Crystal  Space group  System  Theory  Remark  Result  measured
Ti2GaO  P63/mmc  -  r2SCAN, from the optical spectrum  -  free-carrier plasma frequency ω_p 2.35 eV  -
Zr2Nb2Zn  I4/mmm, tetragonal  -  PBEsol  -  G-modulus 38 GPa; elastic modulus 104 GPa  -
WSi12As6  R-3, rhombohedral  -  r2SCAN  -  E_form 0.27 eV per atom  -
Be8BC3  Pm-3m  spin-orbit: if heavy  anisotropic Eliashberg theory in r2SCAN  -  anisotropic Eliashberg T_c (r2SCAN, with any spin-orbit correction) 1.6 K  -
Nd2YIn3O9  P63cm, hexagonal  -  r2SCAN+rVV10  4f moments left out  magnetic moment per atom 0.00 μB per atom  -
CuCdBeGaTe4  I-4, tetragonal  -  r2SCAN+rVV10  -  magnetic moment per atom 0.00 μB per atom  -
YPb3  I4/mmm, tetragonal  -  r2SCAN  -  volume per atom 29.0 Å^3/atom  YPb3 (Pm-3m): volume = 27.89 Å³/atom (diffraction)
ordered CsSn0.5Ge0.5  I-4c2, tetragonal  -  r2SCAN  -  volume per atom 43.3 Å^3/atom  -
BeGaBO4  I212121  (011) surface  r2SCAN  -  ionization energy 6.39 eV  -
Mn2Fe3Pd3  P-4m2, tetragonal  start: PBEsol  G0W0@PBEsol  -  PBEsol+G0W0 quasiparticle lifetime of electrons 2 eV above the Fermi level 2.3 fs; inelastic mean free path λ for electrons at 2 eV from one-shot GW with a PBEsol starting point 0.6 nm; G0W0/PBEsol hot-hole lifetime at 2 eV 3.2 fs; inelastic mean free path λ_h for holes at 2 eV from one-shot GW with a PBEsol starting point 0.6 nm; inelastic mean free path λ for electrons at 5 eV from one-shot GW with a PBEsol starting point 0.9 nm; λ_maj/λ_min for 2 eV electrons (G0W0/PBEsol) 50.2  -
Zn3As2 (zinc arsenide)  I41/acd, tetragonal  -  HSE06  -  theoretical energy band gap 1.00 eV  band gap = 1.0 eV
Rb5SnP3  P21/c, monoclinic  -  r2SCAN+rVV10  -  E_form -0.48 eV per atom  -
Fe2AlGe2  P-4c2, tetragonal  double counting: fixed, bands: r2scan, kelvin: 600  r2SCAN+DMFT at 600 K with a fixed double counting  -  resistivity change with the assumed scattering rate scaled by 0.1 33 %; electronic contribution to the thermal conductivity of the paramagnetic phase at 600 K (DMFT) 5.6 W m⁻¹ K⁻¹  -
fergusonite YNbO4  C2/c  -  r2SCAN  -  G-modulus 63 GPa; elastic modulus 166 GPa  -
Na2MgSnS4  P2/m, monoclinic  -  r2SCAN+rVV10 with independent particles and HSE06's gap, where absorption reaches 1 per μm  by direct transitions alone, 0.45 eV above the indirect gap  photon energy at which the absorption coefficient reaches 1 μm⁻¹ 2.08 eV  -
SnGe2N2  Cmc21  (311) surface  r2SCAN  may be polar  E_surf 1.14 J/m²  -